| formula | symmetry | functional | calculated band gap Eg [eV] | expt. |
|---|---|---|---|---|
| Mn2Be14Al3 | P-6m2 | r2SCAN meta-GGA | 0.00 | - |
| B4CN4 | No. 164 | HSE06 hybrid DFT | 0.00 | - |
| Sc6Ni3P4S2 | Cmcm | r2SCAN meta-GGA | 0.00 | - |
| PtWSe4 | P-3m1 | r²SCAN+rVV10 | 0.00 | - |
| NaV2O4 | Cmcm | HSE06 hybrid DFT | 1.11 | - |
| Fe4Pd3Pt9 | No. 160 | r2SCAN meta-GGA | 0.00 | - |
| In2Ga3N5 | P42/mmc | r2SCAN meta-GGA | 0.09 | In2Ga3N5 (alloy, P63mc): band gap 2.05 eV (film, optical transmission) |
| PbB4O7 | No. 31 | r²SCANh | 5.57 | - |
| RuNb2O6 | No. 4 | r2SCAN meta-GGA | 0.98 | - |
| SiTeO5 | No. 62 | r²SCAN+rVV10 | 2.58 | - |
| HgMnS2 | No. 160 | HSE06 hybrid DFT | 1.63 | - |
| YCoHfN3 | No. 62 | r2SCAN meta-GGA | 0.25 | - |
| HfWO5 | P21/c | r²SCAN+rVV10 | 3.40 | - |
| V4Si | No. 155 | r2SCAN meta-GGA | 0.00 | - |
| FeMo3O6 | Pc | r²SCANh | 0.61 | - |
| CaAl2HfO6 | No. 61 | r2SCAN meta-GGA | 5.39 | - |